Simulation summary

Within PBE, the (10-10) face of hexagonal diamond silicon (No. 194) (H-passivated thin film, t = 10.0 Å) is found to have a VBM depth below vacuum of 4.50 eV.
The (10-10) surface of 2H-SiC (P63mc) (13.4 Å film, hydrogen-capped) was studied in RPBE, where its VBM depth below vacuum equals 4.87 eV.
The (0001) surface of lonsdaleite (C) (P63/mmc) (8.3 Å film, hydrogen-capped) was studied in PBEsol, where its VBM depth below vacuum equals 3.34 eV.
A sheet of 4H-tin disulfide (N = 2 layers) was studied in PBE+D3, where its VBM depth below vacuum equals 6.71 eV. Experiment gives SnS2 (P-3m1) an ionisation energy of 6.44 eV (single crystal, 300 K, slight surface contamination, possible band bending, XPS).
A sheet of CrSiTe3 (R-3) (2 layers) was studied in HSEsol, where its VBM depth below vacuum equals 5.41 eV.
A sheet of SSeW (No. 160) (N = 3 layers) was studied in HSE06@PBE (remark: doubtful), where its VBM depth below vacuum equals 5.80 eV.
Within HSE06, a sheet of HfPt3Se4Te4 (No. 156) (1 monolayer) (remark: doubtful) is found to have a VBM depth below vacuum of 5.68 eV.
A sheet of hafnium diselenide was studied in PBE, where its VBM depth below vacuum equals 5.58 eV.
Within LDA, a sheet of S2Se4Sn3 (No. 146) (1 monolayer) (remark: doubtful) is found to have a VBM depth below vacuum of 6.44 eV.
Within LDA, a sheet of GaInSeTe (No. 8) (N = 2 layers) (remark: doubtful) is found to have a VBM depth below vacuum of 5.34 eV.
Within PBE, the (100) surface of BiSi2NbO8 (I-4m2) (3.4 Å film) is found to have a VBM depth below vacuum of 6.58 eV.
Within HSE06@PBE, a sheet of Bi2S3 (R-3m) (2 layers) is found to have a VBM depth below vacuum of 6.53 eV.
Within PBEsol, a sheet of Ge4S3Se is found to have a VBM depth below vacuum of 4.85 eV.
Within PBEsol, the (110) face of scandium indium nitride ScInN2 (No. 123) (film thickness 4.6 Å) is found to have a VBM depth below vacuum of 3.85 eV.
The (100) surface of IrSbS (Pmn21) (3.8 Å film) was studied in LDA, where its VBM depth below vacuum equals 4.94 eV.
The (010) face of GeN2OSi (No. 9) (film thickness 5.6 Å) was studied in PBEsol, where its VBM depth below vacuum equals 6.40 eV.
The (11-20) face of cadmium zinc oxide CdZn3O4 (No. 156) (film thickness 4.9 Å) was studied in r2SCAN, where its VBM depth below vacuum equals 6.07 eV.
Within HSE03, the (111) face of cesium tin(IV) iodide double perovskite (film thickness 13.3 Å) is found to have a VBM depth below vacuum of 6.16 eV. Measurements on Cs2SnI6 (Fm-3m) find an ionisation energy of 5.94 eV (powder, 300 K, UPS).
The (100) surface of HfZrO4 (I-4m2) (4.0 Å film) was studied in HSE06@PBE, where its VBM depth below vacuum equals 8.56 eV.
A sheet of silver nitrite (No. 44) (N = 5 layers) was studied in optB86b-vdW, where its VBM depth below vacuum equals 6.68 eV.
Within PBEsol+D3(BJ), the (110) face of tetragonal silver indium selenide (film thickness 8.8 Å) is found to have a VBM depth below vacuum of 5.64 eV.
Within PBE, the (001) surface of LiAlO2 (P41212) (4.7 Å film) is found to have a VBM depth below vacuum of 6.07 eV.
A neutral vacant S site in a sheet of platinum disulfide (supercell of 36 atoms at an in-plane biaxial strain of +2%) was studied in HSE06 (remark: doubtful), where its VBM depth below vacuum equals 6.11 eV.
The (11-20) face of indium gallium arsenide In2GaAs3 (No. 156) (film thickness 4.2 Å) was studied in r2SCAN, where its VBM depth below vacuum equals 5.37 eV.